Calculated properties

Crystal, Space group, System, experiment, Theory, Remark, Result
Y4N2BrCl5, Cm, -, -, r2SCAN, -, atomic volume 23 Å³/atom
KBa2BiO5, "Immm, no. 71", "under biaxial strain of -3% in the (010) plane, other dimensions fixed", -, MN12-SX, -, calculated band gap 3.4 eV
Li3AsO4, "I-42m, no. 121", -, "Li3AsO4 (Pmn21): formation enthalpy -1702 kJ/mol (298 K, Barin's thermochemical tables)", r²SCAN+D3(BJ), doubtful: it includes the strain energy of another functional's geometry, enthalpy of formation -2.1 eV per atom
ZnHOF, R3m, started as Cm, -, SOGGA11, -, energy relative to the R3m phase -0.07 meV/atom
Ca2Pd, "I4/mmm, no. 139", -, -, HSE06, -, average vF 6.578 10⁵ m/s
Ca2RuZn6, "P-3m1, no. 164", -, -, LDA, -, atomic volume 17 Å³/atom
ordered Zn0.5Cd0.5HOCl, "P3m1, no. 156", -, -, r2SCAN, -, D_calc 4.203 g/cm3; nearest-neighbor distance averaged over all atoms 1.685 Å; lattice parameter along the a axis 3.509 Å; unit-cell parameter c 10.47 Å; ⟨d⟩ from the Zn site to its 3 NNs 2.158 Å
ordered Na0.5Li1.5BeS2, "Cm, no. 8", P = 2 GPa, -, HSE06, without LO-TO splitting, highest phonon wavenumber at q = 0 (without LO–TO splitting) 626 cm-1
Pt9Cd2In, "P-3m1, no. 164", -, -, r2SCAN, -, D_calc 18.02 g/cm3; nearest-neighbor distance averaged over all atoms 2.826 Å; lattice parameter along the a axis 5.669 Å; unit-cell parameter c 6.940 Å; mean separation ⟨d⟩ between indium and its 12 closest neighbors 2.829 Å; mean separation ⟨d⟩ between cadmium and its 12 closest neighbors 2.837 Å
TiNb2N, "P4/nmm, no. 129", cell parameters taken from HfNb2N, -, LDA, -, density of states within about 0.2 eV of the Fermi energy 0.739 states/eV per atom
TaAlF6, Fm-3m, -, -, r²SCAN+SOC, -, atomic volume 24 Å³/atom
BeZn4Se5, "I-4, no. 82", -, -, r2SCAN, -, atomic volume 21 Å³/atom
Zn7SeTe6, "R3m, no. 160", -, -, r2SCAN, -, enthalpy of formation -0.6 eV per atom
ordered W0.5Mo0.5Si1.25Ge0.75, "I4mm, no. 107", -, -, r2SCAN, -, density of states within about 0.4 eV of the Fermi energy 0.131 states/eV per atom; Γ-point frequency of the computational cell's topmost phonon branch 413.6 cm-1; alloy formation enthalpy from the P4/mmm parent compounds WMoGe4 and WMoSi4 23.18 meV/atom
ordered Mg0.25Hg0.25Zn0.5Te, "P3m1, no. 156", "under biaxial strain of -3% in the (0001) plane, other dimensions fixed", -, PBEsol, -, minimum optical phonon frequency ω_min at the Γ point (imaginary modes negative) 19.92 cm-1
GaAlNP, "P3m1, no. 156", cell parameters taken from GaAlNAs, -, AM05, -, calculated band gap 0.0 eV